Simulation summary

Ba2SrS3 [Immm, #71] by HSE => calculated Eg 3.19 eV
cuprite (Cu2O) by r2SCAN+D4 => calculated Eg 0.79 eV; vs measured: band gap 2.0 eV (0 K)
α-Sr2CrO4 [I4/mmm] by HSE (remark: doubtful) => calculated Eg 0.27 eV; vs measured: Sr2CrO4 (I4/mmm): band gap 0.3 eV (film, in-plane optical conductivity)
TaMo2S6 [Cm, #8], 2D sheet, 2 layers by HISS => calculated Eg 0.00 eV
Cu4ZnGe [P-1, #2] by r²SCAN => calculated Eg 0.00 eV
PdAu3Cu2In3 [P-62m, #189], (10-10) face, 13.2 Å film by HSE => calculated Eg 0.00 eV
AgInSe2 [Pna21], (100) surface, 14.6 Å film by optB88-vdW => calculated Eg 0.67 eV; vs measured: bulk AgInSe2 (chalcopyrite, I-42d): band gap 1.24 eV (direct)
FeCo3Ni8 [P-31m, #162] by HSE12s => calculated Eg 0.00 eV
Al6N4AsP [Cm, #8] by HSE => calculated Eg 3.09 eV
Pt3Cu2 [P4/m, #83], (110) face, 12.9 Å film by HSE => calculated Eg 0.00 eV
Sc2Mo2B3 [P-1, #2] by optB86b-vdW => calculated Eg 0.00 eV
Ti2WRu [P4/mmm, #123], (110) face, 10.9 Å film by HSE => calculated Eg 0.00 eV